crystal; space group; case; method; remark; result; observed
monoclinic Lu3AlC2F4; Cm; fixed Lu3ScC2F4 cell; HSE06; -; calculated band-gap energy 2.21 eV; -
cubic MgO2; Pa-3; (001) biaxial strain, ε = -3%; SevenNet-0 (machine-learned potential); -; lowest optical-branch frequency at the BZ center (negative for an imaginary mode) 155.6 1/cm; -
tetragonal MgAuPd2; P4/mmm; -; PET-OMat-S (machine-learned potential); without LO-TO splitting; highest phonon wavenumber at q = 0 (without LO–TO splitting) 226 1/cm; -
orthorhombic Ga2SeTe2; Imm2; -; HSE06; -; calculated direct gap Eg,dir 1.960 eV; Ga2SeTe2 (defect zincblende, vacancies without long-range order, F-43m): band gap 1.27 eV (optical transmission and reflectance)
tetragonal Pd2Ag2Al; I4/mmm; -; r2SCAN; -; "N(E) within ~0.2 eV of EF 0.248 states/eV per atom; Drude ħω_p (rms average over x, y and z) 6.812 eV; intraband plasma energy for polarisation parallel to the basal plane 6.358 eV; unscreened plasma frequency along c 7.639 eV; orientation-averaged ρλ product 12.34 10⁻¹⁶ Ω m²; ρ0λ within the basal plane 13.38 10⁻¹⁶ Ω m²"; -
cubic ScAuPtZn; F-43m; -; HSE06; -; "elastic constant C44 48.63 GPa; Poisson's ratio (Voigt–Reuss–Hill average) 0.404"; -
tetragonal CaRhN; P42/mmc; -; r2SCAN+SOC; -; N(E) within ~0.2 eV of EF 0.427 states/eV per atom; -
monoclinic ordered ZnTe0.75Se0.25; Cm; -; PBEsol; -; "average distance between Se and its 4 nearest neighbours 2.492 angstrom; average distance between Te and its 4 nearest neighbours 2.638 angstrom"; -
rhombohedral TiCuAl2; R3m; -; PBEsol; doubtful; ⟨vF⟩ 3.779 10⁵ m/s; -
hexagonal AgCuAl2O4; P-6m2; (0001) biaxial strain, ε = -1.2%; r2SCAN; -; lattice strain Δd/d0 of the (0001) planes 0.337 %; -
hexagonal MoP; P-6m2; (0001) biaxial strain, ε = +0.5%; r2SCAN; -; "N(E) within ~0.2 eV of EF 0.389 states/eV per atom; ⟨vF⟩ 6.194 10⁵ m/s; Drude ħω_p (rms average over x, y and z) 5.438 eV; intraband plasma energy for polarisation parallel to the basal plane 5.153 eV; unscreened plasma frequency along c 5.966 eV; orientation-averaged ρλ product 11.47 10⁻¹⁶ Ω m²"; -
monoclinic LuNbO4; P21/c; -; r2SCAN; -; volume 12.7 Å³ per atom; -
trigonal ordered In0.25Ga0.75Te0.5S0.5; P3m1; +3.38% shear deformation between [1-100] and [11-20]; HSE06+D3(BJ); -; calculated band-gap energy 0.52 eV; -
monoclinic ordered CuGa0.5Al0.5; C2/m; -; PBEsol+D3; doubtful: it includes the strain energy of another functional's geometry; ΔEf -0.12 eV atom⁻¹; -
hexagonal Hf2Ta2Al3; P6/mmm; -; mBEEF; -; ΔEf -0.22 eV atom⁻¹; -
trigonal ordered Na0.5Li0.5BeBi; P-3m1; -; PBEsol; without LO-TO splitting; highest phonon wavenumber at q = 0 (without LO–TO splitting) 433 1/cm; -